DFT results

Formula; Symmetry; System; Method; Bulk modulus [GPa]; experimental value
RaCsSb; Pnma; -; r2SCAN+rVV10; 16; -
ZnCN2; R-3m; -; r2SCAN+rVV10; 129; -
Mo₃Zn₂O₈; P6₃mc; -; r2SCAN+U; 191; -
AlLiSiS₄; I4̄; -; DFT-r2SCAN; 38; -
Mg₂NaSe₂Cl; Cmc2₁; -; DFT-r2SCAN; 32; -
TmRhO3; Pnma; -; DFT-r2SCAN; 213; -
CeLi₂N₂; P3̄m1; -; DFT-r2SCAN; 118; -
ZrAlF₇; Cmme; -; DFT-r2SCAN; 91; -
MgCs₂H₄; C2/m; -; r2SCAN+rVV10; 13; -
In₁₁LuP₁₂S₄₈; P2; non-spin-polarized; r2SCAN+rVV10; 26; -
TaScHo₂O₇; Imma; -; DFT-r2SCAN; 184; -
α-PbO₂; Pbcn; -; DFT-r2SCAN; 125; bulk modulus 141 GPa (II)
ThAl₂CaO₆; Pmn2₁; -; DFT-r2SCAN; 195; -
Rh2O3(II)-type In₂O₃; -; -; DFT-r2SCAN; 183; In2O3 (Ia-3): bulk modulus 194 GPa (powder, XRD equation of state)
MgV2CN2; P-3m1; -; DFT-r2SCAN; 262; -
CeLa₂O₅; Imm2; non-spin-polarized; DFT-r2SCAN; 120; -
TiEuN₂; R3̄m; -; DFT-r2SCAN; 192; -
Al₃Na₄BS₈; C2; -; r2SCAN+rVV10; 47; -
Rb2ZnSnS4; I-4; -; DFT-r2SCAN; 29; -
BiRhO3; R3c; -; DFT-r2SCAN; 146; -
SrCaTi2O6; Pmn21; no spin; r2SCAN+rVV10; 178; -
Hg₆Th; P4/mmm; -; DFT-r2SCAN; 59; -
TlKO; F4̄3m; -; r2SCAN+rVV10; 21; -
brannerite-type V₂ZnO₆; -; -; r2SCAN+rVV10; 103; bulk modulus 129 GPa (monoclinic ambient phase, 300 K, high-pressure synchrotron powder XRD)